First-principles data

PdPt9Cu2 [P4/mmm] was studied in r2SCAN, where its DOS(E_F) equals 0.89 per eV per atom. Within r2SCAN, Nb3Mo2Rh [P4/mmm] is found to have a (ρλ)_max (worst transport axis) of 18.5 ×10⁻¹⁶ Ω m². orthorhombic CsNb4Cl11 [Pmma] was studied in r2SCAN, where its atomic volume equals 24.5 A^3/atom. Experiment gives it a volume of 23.32 Å³/atom (diffraction). monoclinic C8H12N2O8Zn [P2_1/c] was studied in r2SCAN+rVV10, where its mean Bader effective charge Q_B of N equals -1.32 e, its mean Bader effective charge Q_B of H equals 0.47 e, its mean Bader effective charge Q_B of Zn equals 1.39 e, its mean Bader effective charge Q_B of C equals 0.71 e and its mean Bader effective charge Q_B of O equals -1.27 e. LaNiRhSnP [P4/nmm] was studied in r2SCAN (remark: metallic, and in good metals electrons carry most of the heat), where its Pugh's ratio B/G equals 2.68, its longitudinal sound velocity v_L equals 4.87 km s⁻¹, its transverse wave speed c_T equals 2.43 km s⁻¹, its average speed of sound equals 2.73 km s⁻¹, its Θ_D equals 308 K and its minimal lattice thermal conductivity (k_min) equals 0.78 W m⁻¹ K⁻¹. Li2MgUS4 [P2/m] was studied in r2SCAN shifted to the HSE06 gap, where its n_∞ equals 2.32, its high-frequency dielectric constant ε_∞ equals 5.38, its refractive index at 589 nm equals 2.49, its Δn(λ → ∞) equals 0.233, its birefringence at a wavelength of 589 nm equals 0.442 and its direct absorption onset at α = 1 μm⁻¹ equals 2.47 eV. monoclinic Ca2TaMoO6 [P2_1/c] was studied in r2SCAN+U, where its avg. Bader vol. (Ca) equals 11.5 Å3, its avg. Bader vol. (Mo) equals 12.2 Å3, its avg. Bader vol. (Ta) equals 8.9 Å3 and its avg. Bader vol. (O) equals 13.1 Å3. MnSnS2 [R-3m] was studied in r2SCAN+SOC, where its spin magnetization equals 0.51 T. monoclinic LiVMoO4Cl [P2_1/m] was studied in r2SCAN+U, where its ΔE_f equals -2.08 eV/atom. TlCrVCl6 [P-31c] was studied in r2SCAN+U+rVV10, where its effective density of states in the valence band at 300 K equals 3.2e+20 per cm³, its separation of the two highest valence bands in the VBM spin channel equals 0.00 eV and its absolute energy difference between the majority- and minority-spin VBMs equals 1.54 eV. cubic Sr2GaTaO6 [Fm-3m] was studied in r2SCAN, where its avg. Bader vol. (Sr) equals 15.8 Å3, its avg. Bader vol. (Ga) equals 6.7 Å3, its avg. Bader vol. (Ta) equals 8.6 Å3 and its avg. Bader vol. (O) equals 12.7 Å3. RbBS2O8 [P4/ncc] was studied in r2SCAN, where its principal EFG component V_zz at the Rb site equals 0.79 ×10²¹ V/m², its asymmetry parameter η of the Rb EFG tensor equals 0.00, its Rb quadrupolar coupling constant C_Q (absolute value) equals 2.56 MHz, its highest Rb NQR frequency equals 1.28 MHz, its principal EFG component V_zz at the B site equals -0.175 ×10²¹ V/m² and its asymmetry parameter η of the B EFG tensor equals 0.00. cubic Ti2TaMo [F-43m] was studied in r2SCAN, where its first-neighbor distance r(Ti–Mo) equals 2.80 Å, its first-neighbor distance r(Ti–Ta) equals 2.80 Å and its shortest Ti–Ti distance equals 2.80 Å. monoclinic C4H10N4O2 [P2_1/c] was studied in r2SCAN+rVV10, where its first-neighbor distance r(H–O) equals 0.99 Å, its first-neighbor distance r(H–N) equals 1.01 Å, its first-neighbor distance r(C–H) equals 1.10 Å and its first-neighbor distance r(C–N) equals 1.29 Å. Within r2SCAN, rhombohedral Ca3Ni7C2 [R-3m] is found to have a (ρλ)_max (worst transport axis) of 36.0 ×10⁻¹⁶ Ω m². tetragonal NaLiUF6 [P4_2nm] was studied in r2SCAN+U, where its magnetization M equals 0.22 μB/atom.